We ran DFT-PBE on CrWHfN3 (P3m1) (remark: not the ground state; doubtful: the run may have ended in a false, metastable or unconverged electronic or spin state) and found that its magnetic moment is 0.0 μB/atom.

When a nanosheet of ordered WSe<sub>1.5</sub>S<sub>0.5</sub> is calculated with GFN1-xTB (tight binding), the computed direct gap E<sub>g</sub>,dir is 2.081 eV.

When Ga<sub>2</sub>AlP<sub>3</sub> (P3m1) (+2% biaxial strain in the (0001) plane) is calculated with GW (G0W0 from LDA), the computed direct gap E<sub>g</sub>,dir is 2.193 eV.

When a nanosheet of ordered Mo<sub>0.75</sub>W<sub>0.25</sub>S<sub>2</sub> (+0.8% biaxial strain in its plane) is calculated with HSE06@PBE, the computed direct gap E<sub>g</sub>,dir is 2.089 eV.

We ran DFT (LDA) on Sr<sub>2</sub>TiN<sub>2</sub>I<sub>2</sub> (I4/mmm) (at 10 GPa) and found that its cell volume per atom is 18 Å³ per atom.

When O1-NiO2 (P-3m1) (-1.5% biaxial strain in the (0001) plane) is calculated with DFT (LDA), the E<sub>strain</sub> is 6.025 meV/atom and the mean in-plane normal stress in the tension-positive convention is -7.160 GPa.

We ran vdW-DF-C09 on ordered Cd<sub>0.5</sub>Zn<sub>0.5</sub>S (P3m1) (+1% biaxial strain in the (10-10) plane) and found that its harmonic mean of the directional hole effective masses is 0.448 m₀, its E<sub>strain</sub> is 1.419 meV/atom and its mean in-plane normal stress in the tension-positive convention is 0.989 GPa.

We ran DFT-PBE on ordered CuS<sub>0.5</sub>Se<sub>0.5</sub> (P3m1) (at 5 GPa) and found that its unit-cell parameter a is 3.814 angstrom, its lattice parameter c is 16.73 angstrom, its density is 5.629 g/cc, its average nearest-neighbor distance is 2.261 angstrom, its shortest Cu–neighbor distance in the first coordination shell is 2.216 angstrom and its longest Cu–X distance (X = first-shell neighbor) is 2.357 angstrom.

When ordered InSe<sub>0.5</sub>S<sub>0.5</sub> (Pm) (Pm order with 50% unlike pairs) is calculated with HSE06@PBE, the computed band gap is 1.1 eV.

We ran DFT-PBE on Sr2ZrSnO6 (C2/m) (remark: without LO-TO splitting) and found that its highest phonon wavenumber at q = 0 (without LO–TO splitting) is 744 1/cm.

When PbGe<sub>2</sub>Se<sub>3</sub> (P-3m1) (on the lattice of PbSn2Se3) is calculated with LDA (VWN)+SOC, the computed band gap is 0.3 eV.

When fcc cobalt is calculated with DFT-PBE (remark: doubtful), the cell volume per atom is 10 Å³ per atom. When it is measured, the volume is 11.17 Å³/atom (diffraction).

We ran GFN1-xTB (tight binding) on ordered Ga<sub>0.25</sub>In<sub>0.75</sub>N (Pm) (-1% biaxial strain in the (001) plane) and found that its E<sub>strain</sub> is 1.528 meV/atom and its mean in-plane normal stress in the tension-positive convention is -1.404 GPa.

We ran RPBE+D3 on a nanosheet of GeSSe (-0.8% biaxial strain in its plane) (remark: doubtful) and found that its electron affinity χ is 5.4 eV.

We ran DFT-PBEsol on ordered Ge<sub>0.5</sub>Si<sub>0.5</sub>O<sub>2</sub> (Cc) (+0.8% biaxial strain in the (001) plane) and found that its computed direct gap E<sub>g</sub>,dir is 4.099 eV.

When In<sub>2</sub>CuSn (P-3m1) is calculated with DFT (LDA) (remark: doubtful: it includes the strain energy of another functional's geometry), the enthalpy of formation is 0.2 eV/atom.